DFT results

IrNiSi4 in R-3m, [0001] axis strained uniaxially by -0.8%; DFT-PBEsol; volume per atom: 14.2 Å³/atom
CoNi2Al8 in P-1; BEEF-vdW; volume per atom: 15.2 Å³/atom
RbAuS2 in Cmcm; TPSS; volume per atom: 36.1 Å³/atom
FeCo2B in Pnma; MACE-MPA-0 (machine-learned potential); volume per atom: 9.6 Å³/atom
9R-barium metasilicate, biaxially strained by -0.75% in the (0001) plane; DFT-HSE06; volume per atom: 11.6 Å³/atom
NdSF in P4/nmm; SevenNet-0 (machine-learned potential); volume per atom: 18.2 Å³/atom [measured: volume = 17.88 Å³/atom (diffraction)]
Bi2O2Se in I4/mmm; PET-MAD-S 1.6 (machine-learned potential); volume per atom: 18.6 Å³/atom [measured: volume = 18.49 Å³/atom (diffraction)]
wurtzite CdTe in P63mc, -1.6% biaxial strain in the (10-10) plane; MACE-MPA-0+D3(BJ) (machine-learned potential); volume per atom: 34.7 Å³/atom [measured: unstrained CdTe (F-43m): volume = 34.01 Å³/atom (diffraction)]
Nb7Mo in P4/mmm, biaxially strained by +0.75% in the (110) plane; r2SCAN+D3(BJ); volume per atom: 17.4 Å³/atom
CsAu2As in Cmcm; DFT-r2SCAN; volume per atom: 33.5 Å³/atom
Ti4CrCu3 in P4/mmm; PET-OMat-S (machine-learned potential); volume per atom: 14.4 Å³/atom
Ta2Co3Al in Cmmm; DFT-PBEsol; volume per atom: 13.0 Å³/atom
CuVO3 in Im-3, biaxially strained by -0.8% in the (111) plane; DFT-PBEsol; volume per atom: 9.3 Å³/atom
Pt3In7 in Im-3m; MACE-MPA-0 (machine-learned potential); volume per atom: 22.0 Å³/atom [measured: volume = 20.95 Å³/atom (293 K, diffraction)]
CsPbI3 (cesium lead iodide) in Cmcm; MACE-MPA-0 (machine-learned potential); volume per atom: 48.9 Å³/atom [measured: CsPbI3 (Pnma): volume = 47.46 Å³/atom (295 K, diffraction)]
NbMoAlC in P-3m1; PET-OMAD-S (machine-learned potential); volume per atom: 13.7 Å³/atom